formula & symmetry & case & theory & remark & result & expt. \\
\hline
cubic BC4LiP4 & #215 & - & AK13 & - & calculated band-gap energy 3.6 eV & - \\
monoclinic As2Hg3I2 & #12 & at a pressure of 3 GPa & r2SCAN+D3(BJ) & - & calculated band-gap energy 0.0 eV & - \\
rhombohedral B2LuO6Sc & #148 & - & CAM-B3LYP & - & calculated band-gap energy 10.0 eV & - \\
orthorhombic Nb2Pd3 & #71 & +3% strain along the [010] axis, no transverse cell relaxation & r2SCAN & - & mean nearest-neighbour (NN) spacing 2.768 angstrom; shortest Nb–X distance (X in the first shell) 2.762 angstrom; d_max from Nb to its first coordination shell 3.013 angstrom & - \\
tetragonal AgIn2 & #129 & - & r2SCAN & - & out-of-plane (c-axis) ρλ product 14.42 10⁻¹⁶ Ω m² & - \\
NiWO4 & P2/c & +1.5% biaxial strain in the (100) plane & HSE06 & not the ground state & volume 11 Å3/atom & unstrained NiWO4 (P2/c): volume = 10.65 Å³/atom (diffraction) \\
hexagonal Al3Ba2Ge & #187 & - & r2SCAN & - & out-of-plane (c-axis) ρλ product 130.0 10⁻¹⁶ Ω m² & - \\
MoPt2-type Pt2W & - & under uniaxial strain of -0.75% in the [100] direction & r2SCAN+SOC & - & DOS within ~0.2 eV of E_F 0.529 states/eV per atom; Fermi velocity averaged over the Fermi surface 5.620 10⁵ m/s; elastic strain energy 1.059 meV per atom; σ_uniaxial (tensile > 0) -3.043 GPa & - \\